compound  space group  system  observed  method  remark  result
rhombohedral NiIrLa2  R3m  -  -  rVV10  doubtful  Fermi velocity averaged over the Fermi surface 2.229 10⁵ m/s
monoclinic NbTaPbO6  Cm  -  -  r²SCAN  -  Nb–neighbour distance averaged over the 6 closest atoms 2.030 Å; Ta–neighbour distance averaged over the 6 closest atoms 2.013 Å
SnHg3S4  P-43m  -  -  HSE12  -  theoretical Eg^dir 1.870 eV; hole eff. mass (directional harmonic avg.) 0.907 m0
hexagonal Al2Y  P6/mmm  under biaxial strain of +1% in the (0001) plane  -  MACE-MPA-0 (machine-learned potential)  without LO-TO splitting  highest Γ-point phonon frequency 324 cm⁻¹
tetragonal W2V5Zr  I4/mmm  -  -  r²SCAN+SOC  -  average volume per atom 14.9 A^3/atom
LaPdAs  Cmcm  -  -  r²SCAN  -  density 7.896 g/cc; average nearest-neighbor distance 2.774 Å; lattice parameter along the a axis 4.404 Å; b-axis length 7.629 Å; c-axis lattice parameter 8.017 Å; mean distance between the lanthanum site and the 11 closest atoms 3.238 Å
Cu2PbGeCl6  R-3  -  -  r²SCAN+rVV10  -  average volume per atom 24.9 A^3/atom
hexagonal Cu4Ti3Ge2  P-62m  -  -  GGA-PBEsol  -  average volume per atom 13.8 A^3/atom
TiO2-II  Pbcn  under biaxial strain of -1% in the (001) plane  unstrained TiO2 (P42/mnm): volume = 10.41 Å³/atom (diffraction)  r²SCAN  -  average volume per atom 10.1 A^3/atom
rhombohedral PtSr2Se  R-3m  -  -  DD-RSH-CAM  -  theoretical band gap 1.96 eV
SbSe  P-3m1  -  -  r²SCAN+D3(BJ)  -  density 5.995 g/cc; average nearest-neighbor distance 2.841 Å; lattice parameter along the a axis 4.078 Å; c-axis lattice parameter 23.16 Å; mean first-shell distance at the Se site 2.897 Å
tetragonal Al2InYN4  I-4  under biaxial strain of +4.5% in the (001) plane  -  PET-OMAD-S+D3(BJ) (machine-learned potential)  -  strain energy 13.10 meV per atom; avg. in-plane stress (+ = tension) 2.842 GPa
rock-salt CdSe  -  under biaxial strain of -1.2% in the (110) plane  unstrained CdSe (P63mc): volume = 28.05 Å³/atom (diffraction)  vdW-DF-cx  -  average volume per atom 22.5 A^3/atom
orthorhombic IrNiRu2Sr2As4  C222  under biaxial strain of -3.6% in the (010) plane  -  r²SCAN  -  maximum distance from Ru to its first-shell neighbors 2.398 Å; lattice strain Δd/d0 of the (010) planes 4.727 %
orthorhombic NiAg2W  Pmmm  -  -  SOGGA  -  softest optical mode frequency at q = 0 (negative if unstable) 22.59 cm⁻¹
tetragonal PtAl  P4/mmm  -  -  HISS  doubtful  Fermi velocity averaged over the Fermi surface 11.83 10⁵ m/s